{"compound": "zinc(II) oxide", "space_group": "P6_3/mmc, hexagonal", "method": "vdW-DF-cx", "total energy per atom referenced to the zinc-blende (B3) structure [meV atom⁻¹]": 331.6}
{"compound": "CoPt2Ni", "space_group": "Pmm2", "method": "MACE-MPA-0 (machine-learned potential)", "arithmetic mean of the Voigt and Reuss shear moduli [GPa]": 82.03, "E_Hill [GPa]": 220.1, "Poisson's ratio (Hill)": 0.342, "aggregate compressional wave velocity VP [km/s]": 4.688, "transverse sound velocity vt of the polycrystalline aggregate [km/s]": 2.300, "Debye temperature from elastic constants [K]": 322.2}
{"compound": "HfS2Se2Sn", "space_group": "Pm, monoclinic", "system": "uniaxial [001] strain of +2%", "method": "PBE+D3(BJ)", "longest center-to-vertex distance in the Hf coordination polyhedron [Å]": 2.766, "average lateral strain [%]": -0.512}
{"compound": "rhenium ditelluride", "space_group": "P6_3/mmc, hexagonal", "method": "PBEsol", "theoretical energy gap [eV]": 0.00}
{"compound": "AlB2N3", "space_group": "P-6m2, hexagonal", "method": "PBE+D3(BJ)", "lattice parameter a [Å]": 2.700, "c lattice constant [Å]": 20.40, "density ρ [g/cm3]": 2.336, "mean nearest-neighbour (NN) spacing [Å]": 1.591}
{"compound": "TaCuAl", "space_group": "Cmmm", "method": "PBEsol", "ΔEf [eV per atom]": -0.12}
{"compound": "CaCdI4", "space_group": "C2/m", "method": "HSEsol", "theoretical energy gap [eV]": 3.23}
{"compound": "zirconium nitride iodide", "space_group": "R-3m, rhombohedral", "system": "-1.5% biaxial strain parallel to (0001), zero out-of-plane strain", "method": "rev-vdW-DF2", "effective mass of electrons [m_0]": 0.86}
{"compound": "Mn2Ag4GaSi", "space_group": "R-3m", "method": "PBE", "DOS within ~0.2 eV of EF [states/eV per atom]": 0.334, "spin polarization P close to the Fermi level [%]": -15.31, "maximum site-projected spin moment [μB]": 3.880}
{"compound": "orthorhombic lanthanum orthotantalate", "system": "ε_biax = -1.2% in the (001) plane", "method": "PBE", "strain energy [meV atom⁻¹]": 2.942, "average in-plane normal stress (+ tensile, − compressive) [GPa]": -2.572}
{"compound": "Hf3ZrO8", "space_group": "Pmm2", "system": "+2.4% biaxial strain in the (100) plane", "method": "PBE", "longest center-to-vertex distance in the Zr coordination polyhedron [Å]": 2.095, "relative change in the (100) interplanar spacing [%]": -1.862}
{"compound": "hexagonal close-packed iridium", "method": "PBE", "DOS within ~0.2 eV of EF [states/eV per atom]": 1.225, "E − E_fcc [meV atom⁻¹]": 74.80}
{"compound": "LuF3", "space_group": "P-3m1", "system": "+1.2% biaxial strain in the (0001) plane", "method": "PBE", "strain energy [meV atom⁻¹]": 1.933, "average in-plane normal stress (+ tensile, − compressive) [GPa]": 2.482}
{"compound": "C2NbTa", "space_group": "P-6m2, hexagonal", "method": "LDA", "remark": "without LO-TO splitting", "highest Γ-point phonon frequency [1/cm]": 708}
{"compound": "WMoGeSi3", "space_group": "Pm", "method": "optB88-vdW", "DOS within ~0.4 eV of EF [states/eV per atom]": 0.155}
{"compound": "EuTe3Tl4", "space_group": "I4/mcm, tetragonal", "method": "PBE+U", "ΔEf [eV per atom]": -0.80}
{"compound": "Au3IPRb", "space_group": "P3m1, trigonal", "system": "+3% shear deformation between [11-20] and [0001]", "method": "HSE06", "theoretical min. direct gap [eV]": 1.055}
{"compound": "MoS2Se2Ti", "space_group": "P-6m2, hexagonal", "system": "ε_biax = -3% in the (0001) plane", "method": "r2SCAN", "DOS within ~0.2 eV of EF [states/eV per atom]": 0.212}
{"compound": "niobium(IV) oxide", "space_group": "I4_1/amd, tetragonal", "system": "pressurized to 3 GPa", "measured": "NbO2 (I41/a) at ambient pressure: volume 11.71 Å³/atom (diffraction)", "method": "PET-OMAD-S (machine-learned potential)", "atomic volume [Å³ per atom]": 11.5}
{"compound": "AgAsSe2", "space_group": "R-3m", "method": "PBE", "DOS within ~0.2 eV of EF [states/eV per atom]": 0.106}
{"compound": "In4O4SSe", "space_group": "Pmmm, orthorhombic", "system": "ε_biax = +1% in the (001) plane", "method": "PBEsol", "strain energy [meV atom⁻¹]": 1.953, "average in-plane normal stress (+ tensile, − compressive) [GPa]": 1.944}
{"compound": "NaO6Sn2Y", "space_group": "P4/mmm, tetragonal", "method": "PBEsol", "lattice parameter a [Å]": 3.982, "c lattice constant [Å]": 8.108, "density ρ [g/cm3]": 5.752, "mean nearest-neighbour (NN) spacing [Å]": 2.159}
{"compound": "CrHf2MoN4", "space_group": "P4mm, tetragonal", "method": "PBE", "remark": "not the ground state", "atomic volume [Å³ per atom]": 10.8}
{"compound": "C2SiZr", "space_group": "Cm, monoclinic", "system": "pressurized to 1.5 GPa", "method": "PBE", "longest center-to-vertex distance in the Si coordination polyhedron [Å]": 2.023, "change in cell volume [%]": -0.820}
{"compound": "AlB2P3", "space_group": "P3m1", "system": "-0.5% uniaxial strain along [0001]", "method": "HSE06@PBE", "theoretical min. direct gap [eV]": 2.373}
{"compound": "octalithium plumbate", "space_group": "R-3, rhombohedral", "measured": "a = 5.543, c = 15.63 Å (diffraction)", "method": "PBEsol", "lattice parameter a [Å]": 5.535, "c lattice constant [Å]": 15.64, "density ρ [g/cm3]": 4.305, "mean nearest-neighbour (NN) spacing [Å]": 1.930, "shortest center-to-vertex distance in the Li coordination polyhedron [Å]": 1.876, "longest center-to-vertex distance in the Li coordination polyhedron [Å]": 2.122}
{"compound": "B2 CdSc", "space_group": "Pm-3m, cubic", "method": "r2SCAN", "remark": "without LO-TO splitting", "highest Γ-point phonon frequency [1/cm]": 175}
{"compound": "PbTiO3", "space_group": "Pm-3m", "system": "at 5 GPa", "method": "HSEsol", "theoretical min. direct gap [eV]": 2.617}
{"compound": "HfS4Zr", "space_group": "P-4m2, tetragonal", "method": "PET-OMAD-S (machine-learned potential)", "atomic volume [Å³ per atom]": 19.9}
{"compound": "WC-type tantalum mononitride", "measured": "volume 10.78 Å³/atom (diffraction)", "method": "PBEsol", "atomic volume [Å³ per atom]": 10.6}
{"compound": "HfMoN2", "space_group": "P-3m1, trigonal", "method": "PET-OMAD-S (machine-learned potential)", "ΔEf [eV per atom]": -1.01}
{"compound": "S10Ta3V", "space_group": "Amm2, orthorhombic", "method": "SCAN", "theoretical energy gap [eV]": 0.59}